Simulation summary

GaRhTi6 (Pmna, orthorhombic), pH: 1 by a Pourbaix diagram (r²SCAN, with tabulated energies of ions and oxides) → aqueous decomposition free energy ΔG_pbx at 0.5 V and pH 1 4.74 eV/atom, fraction of non-O, non-H atoms dissolved or released as gas at pH 1 and 0.5 V 88 %, volume of O-bearing solid corrosion products normalized to the volume of material consumed (pH 1, 0.5 V) 0.0